Calculated properties

PdSn2 (I41/acd) was studied in BEEF-vdW, where its a-axis lattice constant equals 6.655 angstrom and its lattice parameter c equals 25.119 angstrom. In the lab, it shows a = 6.492, c = 24.363 Å (tetragonal, powder XRD).
BiCu₃S₃ (P2₁2₁2₁) was studied in r2SCAN0, where its a-axis lattice constant equals 6.741 angstrom, its b-axis length equals 7.853 angstrom and its lattice parameter c equals 10.364 angstrom. As measured, it has a = 6.706 Å (300 K, powder XRD, on the paper's own axes).
Within OFR2, B2 AlNi is found to have an a-axis lattice constant of 2.859 angstrom. As measured, it has a = 2.88 Å (B2, kappa-iii precipitate in cast nickel-aluminium bronze).
MoO₅V (P4/n) was studied in r2SCAN+D4, where its a-axis lattice constant equals 6.595 angstrom and its lattice parameter c equals 4.256 angstrom. When MoO5V (P4/n) is measured, a = 6.608 Å.